Computed values

[r2SCAN] NbZnGa2 (I-4m2, tetragonal): calculated Eg = 0.00 eV
[r2SCAN] Li2AgB2 (P-3m1, trigonal): calculated Eg = 0.00 eV
[PBE] La2Co2Ni5B6 (C2/m, monoclinic): calculated Eg = 0.00 eV
[HSE06] Cs2PdBr4 (Cmce, orthorhombic): calculated Eg = 1.76 eV
[PBE] WOs2B (Pnma): calculated Eg = 0.00 eV
[HSE06] Ge2HS4Br (P1, triclinic): calculated Eg = 3.86 eV
[r2SCAN+rVV10] NiGeSe3 (R-3, rhombohedral): calculated Eg = 0.00 eV
[r2SCAN] Fe4NiP (Cmcm, orthorhombic): calculated Eg = 0.00 eV
[r2SCAN+rVV10] Cs3Ag3P2 (R-3m, rhombohedral): calculated Eg = 1.72 eV
[HSE06] Rb2SbCl6 (P4/mmm, tetragonal): calculated Eg = 0.00 eV
[HSE06] LaLuO3 (P21/m, monoclinic): calculated Eg = 5.48 eV; vs expt.: LaLuO3 (Pnma): optical gap = 5.6 eV (at an unstated temperature, on a single crystal)
[r2SCAN] SrSO3 (R3m): calculated Eg = 3.85 eV
[HSE06] ordered Zr0.5Ti0.5N (R-3m, rhombohedral): calculated Eg = 0.00 eV
[r2SCAN+U+rVV10] Fe(OH)3·H2O (Pc): calculated Eg = 2.94 eV
[HSE06] AgScSe2 (P212121): calculated Eg = 1.67 eV
[PBE] MgSb2O6 (P-31m): calculated Eg = 2.09 eV; vs expt.: MgSb2O6 (P42/mnm): optical gap = 4.05 eV (the middle of three measurements from 3.86 to 4.3 eV, at an unstated temperature)